Within r²SCAN, a W atom occupying a vanadium lattice site in Ti$_3$VC$_2$P$_2$ in P3m1, no. 156 (1 in 4) is found to have an energy of substitution of 0.60 eV.
Within r²SCAN, corundum-type vanadium sesquioxide in R$\bar{3}$c, no. 167 is found to have a cell volume per atom of 10.1 Å³ per atom. As measured, it has a volume of 9.88 Å³/atom (diffraction).
Within PET-MAD-S 1.6 (machine-learned potential), a neutral native N interstitial in Hf$_2$Zr$_3$C$_2$N$_3$ in Cm, no. 8 (30-atom cell, from the pure elements) is found to have a formation enthalpy of 1.62 eV.
Within vdW-DF-cx, a sheet of MoReS3Te in Pmn21 (2 layers) (remark: doubtful: the differences between the cells may be largely numerical noise or rounding) is found to have a DOS within ~0.2 eV of E$_F$ of 0.621 states/eV per atom.
An As atom occupying a Se lattice site (site 3 of 3) in NbMo$_3$S$_2$Se$_6$ in P$\bar{6}$m2, no. 187 (1 in 18) was studied in rVV10, where its energy of substitution equals 1.33 eV.
A Cu atom occupying a Co lattice site in CoSnF$_6$ in R$\bar{3}$, no. 148 (1 in 4) was studied in PBEsol, where its theoretical highest occupied to lowest unoccupied eigenvalue gap equals 0.000 eV.
A neutral Na vacancy (site 1 of 4) in Na4TiO4 in P-1 (36-atom cell) was studied in PBEsol, where its theoretical max. energy gap near E$_F$ equals 3.475 eV and its theoretical highest occupied to lowest unoccupied eigenvalue gap equals 0.000 eV.
An Al atom occupying a Si lattice site in Ba$_3$Ga$_2$Si$_2$ in C2/m, no. 12 (1 in 10) was studied in PBEsol (remark: doubtful: it relaxed to a cell whose proportions differ from the given one's by over 8%), where its energy of substitution equals 0.82 eV.
Within LDA, the (1 0 0) face of HfPdCuSi$_2$ in I$\bar{4}$m2, no. 119 (7.5 Å film) is found to have a DOS within ~0.2 eV of E$_F$ of 0.417 states/eV per atom.
Within HSE06, the (100) surface of MgCdZn4O6 in C2/m (19.5 Å film) (remark: doubtful: the run may have ended in a false, metastable or unconverged electronic or spin state) is found to have an IP of 6.21 eV.
The (10$\bar{1}$1) face of Zr$_6$Fe$_7$ in R$\bar{3}$m, no. 166 (4.2 Å film) was studied in PBEsol, where its total magnetic moment per atom equals 0.80 Bohr magnetons per atom.
Within r2SCAN+SOC, the (1 0 1) face of WRu$_3$Si$_2$ in P4/mmm, no. 123 (11.0 Å film) is found to have a DOS within ~0.2 eV of E$_F$ of 0.512 states/eV per atom.